Calculated properties

Compound & Symmetry & System & Method & Remark & Result & experiment \\
\hline
Ba2PdAgC & P4/mmm & - & DFT-HSE06 & doubtful: it includes the strain energy of another functional's geometry & ΔE$_f$ -0.05 eV atom⁻¹ & - \\
BaGa$_2$B$_2$O$_7$ & R32 & - & PBEsol+D3(BJ) & - & electron effective mass m* 0.58 m0 & - \\
Mg$_2$Cd$_3$ZnO$_6$ & C2 & - & r2SCAN+D3(BJ) & - & relative permittivity ε$_r$ (electronic contribution, averaged over directions) 3.473; zero-frequency electronic refractive index (directional average) 1.864 & - \\
PbZnSe$_2$ & I$\bar{4}$2d & - & DFT-PBEsol & - & lowest optical-branch frequency at the BZ center (negative for an imaginary mode) 38.91 cm^-1 & - \\
MgZn2O3 & I-4m2 & +2% biaxial strain in the (001) plane, other dimensions held & PBEsol+U & - & calculated band gap E$_g$ 1.82 eV & MgZn2O3 (alloy, P63mc): band gap 3.99 eV (film, optical transmission) \\
GeNH$_6$F & R3m & - & PET-OMAD-S+D3(BJ) (machine-learned potential) & - & lowest optical-branch frequency at the BZ center (negative for an imaginary mode) -205.3 cm^-1 & - \\
W3NbGeSi7 & P4mm & - & vdW-DF3-opt2 & - & near-Fermi-level density of states (DOS, window half-width ≈ 0.4 eV) 0.208 states/eV per atom & - \\
YZn$_3$P$_3$ & P6$_3$/mmc & - & SevenNet-0 (machine-learned potential) & - & ΔE$_f$ -0.63 eV atom⁻¹ & - \\
GaAl$_6$P$_3$As$_4$ & C2/m & - & PET-OMat-S (machine-learned potential) & - & lowest optical-branch frequency at the BZ center (negative for an imaginary mode) 55.87 cm^-1 & - \\
ScYInGa & P4mm & on the lattice of LaYInGa & DFT-r2SCAN & - & mean distance to the closest neighbouring atom 3.178 Å; mean Sc-site bond distance (CN = 14) 3.427 Å & - \\
ZnPbP$_2$ & I$\bar{4}$2d & - & GAM & - & ΔE$_f$ 0.19 eV atom⁻¹ & - \\
Mg$_2$HgGe & Fm$\bar{3}$m & - & DFT-PBEsol & - & Hill shear modulus 17.68 GPa; VRH Young's modulus 48.20 GPa; second-order elastic constant C$_{11}$ 79.40 GPa; second-order elastic constant C$_{12}$ 48.56 GPa; second-order elastic constant C$_{44}$ 19.36 GPa; Poisson's ratio from the Hill-averaged bulk and shear moduli 0.363 & - \\
FeAlO4 & P21/c & on the lattice of RuAlO4 & DFT-PBEsol & - & mean distance to the closest neighbouring atom 1.864 Å; mean Fe-site bond distance (CN = 6) 1.878 Å & - \\
Al$_3$Rh$_3$NiPd$_2$Zn$_3$ & Imm2 & - & HISS & doubtful: the cell and its end members may not have kept one structure & ΔE$_{mix}$ vs. F$\bar{4}$3m AlRhPdZn and F$\bar{4}$3m AlRhNiZn 3.111 meV atom⁻¹ & - \\
NaReCl$_6$ & R$\bar{3}$ & - & MS-B86bl & - & net magnetic moment μ 0.25 Bohr magnetons per atom & - \\
MgZnO$_2$ & P3m1 & +4.5% uniaxial strain along [0001] & DFT-r2SCAN & - & E$_{strain}$ 9.722 meV atom⁻¹; uniaxial normal stress (compression negative) 6.472 GPa & - \\
MgZnS$_2$ & P3m1 & -1.2% biaxial strain in the (0001) plane & DFT-HSE06 & - & calculated direct gap E$_g$,dir 3.737 eV & - \\
PtSe & R3m & - & optB88-vdW & - & calculated band gap E$_g$ 0.00 eV & - \\
BeZn$_4$S$_5$ & I$\bar{4}$m2 & +1.2% biaxial strain in the (001) plane & PET-OMAD-S+D3(BJ) (machine-learned potential) & - & V/N 17.8 Å³/atom & - \\
TaNb$_5$ & Cmmm & - & HISS & - & Debye temperature (elastic) 246.9 K & - \\
OsAs4 & C2221 & - & DFT-r2SCAN & - & hole effective mass m$_h$* harmonically averaged over directions 0.460 m0 & - \\
Ba$_2$SrCaAu & P4/mmm & - & DFT-PBEsol & without LO-TO splitting & maximum zone-center phonon frequency (no LO-TO splitting) 191 cm^-1 & - \\
GeSn$_3$O$_8$ & Pmmm & - & DFT-r2SCAN & - & ΔE$_f$ -1.80 eV atom⁻¹ & - \\
YRbO2 & R-3m & - & EV93 & - & median optical transition energy E$_{med}$ 8.778 eV & - \\
GaAl$_2$Sb$_3$ & C222$_1$ & - & DFT-r2SCAN & - & ΔE$_f$ -0.26 eV atom⁻¹ & - \\
YInSe2 & Amm2 & - & SevenNet-0 (machine-learned potential) & - & V/N 25.3 Å³/atom & - \\
K$_4$CuP$_2$S$_8$ & P$\bar{1}$ & - & DFT-PBEsol & - & V/N 25.4 Å³/atom & - \\
Ge$_7$Si & Cm & +6.75% shear strain between [100] and [010] & Tersoff (force field) & without LO-TO splitting & maximum zone-center phonon frequency (no LO-TO splitting) 426 cm^-1 & - \\
L12 Mn3Ge & Pm-3m & -2.4% uniaxial strain along [001] & LAK & doubtful & V/N 15.9 Å³/atom & - \\
zinc-blende gallium mononitride & - & - & PET-OMAD-S (machine-learned potential) & - & V/N 11.4 Å³/atom & GaN (P63mc): volume 11.52 Å³/atom (diffraction) \\
CsBiS$_2$ & R3m & - & DFT-HSE06 & - & calculated direct gap E$_g$,dir 2.295 eV & CsBiS2 (β, CsSbS2 type, P21/c): band gap 1.43 eV \\
montroydite (HgO) & Pnma & - & optB88-vdW & - & V/N 16.9 Å³/atom & volume 16.07 Å³/atom (diffraction) \\